{"compound": "Be3(AsO4)2·2H2O", "space_group": "C2/c", "method": "r²SCAN", "static dielectric constant ε_0": 6.0}
{"compound": "copper(II) iodate", "space_group": "P21/m", "method": "r²SCAN+rVV10 and HSE06", "static dielectric constant ε_0": 10.8}
{"compound": "Ba5Bi2O10", "space_group": "Cc", "method": "r²SCAN", "static dielectric constant ε_0": 19.3}
{"compound": "NaYGeO4", "space_group": "Pnma", "method": "r²SCAN", "static dielectric constant ε_0": 8.4}
{"compound": "SiBPN4", "space_group": "R3", "method": "r²SCAN", "static dielectric constant ε_0": 6.4}
{"compound": "SrZrSi2O7", "space_group": "C2", "method": "r²SCAN", "static dielectric constant ε_0": 11.5}
{"compound": "BP", "space_group": "R-3m", "method": "r²SCAN", "static dielectric constant ε_0": 9.5, "expt.": "BP (F-43m): static permittivity = 11"}
{"compound": "La2I5", "space_group": "P21/m", "method": "r²SCAN+rVV10 and PBEsol", "static dielectric constant ε_0": 12.1}
{"compound": "Ba5Ti2N6", "space_group": "P-1", "method": "r²SCAN", "static dielectric constant ε_0": 21.9}
{"compound": "AlPSe2S2", "space_group": "P222", "method": "r²SCAN and r²SCAN+rVV10", "static dielectric constant ε_0": 5.4}
{"compound": "Ba2YScS5", "space_group": "Cmc21", "method": "r²SCAN and r²SCAN+rVV10", "static dielectric constant ε_0": 14.5}
{"compound": "Cu6NbVSe8", "space_group": "P-42m", "method": "r²SCAN", "static dielectric constant ε_0": 7.7}
{"compound": "La5AgS8", "space_group": "I-4", "method": "r²SCAN", "static dielectric constant ε_0": 28.2}
{"compound": "NbTeS4", "space_group": "P-1", "method": "r²SCAN and r²SCAN+rVV10", "static dielectric constant ε_0": 14.0}
{"compound": "copper tungstate", "space_group": "P-1", "method": "r²SCAN and HSE06", "static dielectric constant ε_0": 8.3}
{"compound": "α-B2O3", "space_group": "P3121", "method": "r²SCAN", "static dielectric constant ε_0": 4.9, "expt.": "B2O3 (amorphous): static permittivity = 3.2 (trace sodium oxide impurity)"}
{"compound": "BaBiO(BO3)", "space_group": "C2/m", "method": "r²SCAN", "static dielectric constant ε_0": 16.7}
{"compound": "CaV4O10", "space_group": "Pmm2", "method": "r²SCAN+U and HSE06", "static dielectric constant ε_0": 12.1}
{"compound": "sodium yttrium bromide", "space_group": "P21/c", "method": "r²SCAN and r²SCAN+rVV10", "static dielectric constant ε_0": 11.3}
{"compound": "hexagonal cobalt(II) oxide", "method": "r²SCAN+U and HSE06", "static dielectric constant ε_0": 8.1, "expt.": "CoO (phase not stated): static permittivity = 12.9 (single crystal, 300 K, 100 Hz to 100 MHz)"}
{"compound": "BaGa4O7", "space_group": "C2/c", "method": "r²SCAN", "static dielectric constant ε_0": 9.2}
{"compound": "thallium hexafluorosilicate", "space_group": "Fm-3m", "method": "r²SCAN", "static dielectric constant ε_0": 12.2}
{"compound": "LaGaO3", "space_group": "Imma", "method": "r²SCAN", "static dielectric constant ε_0": 27.9, "expt.": "LaGaO3 (distorted perovskite, Pnma): static permittivity = 25"}
{"compound": "Sr2LaWO6", "space_group": "C2/m", "method": "r²SCAN+U and HSE06", "static dielectric constant ε_0": 36.2}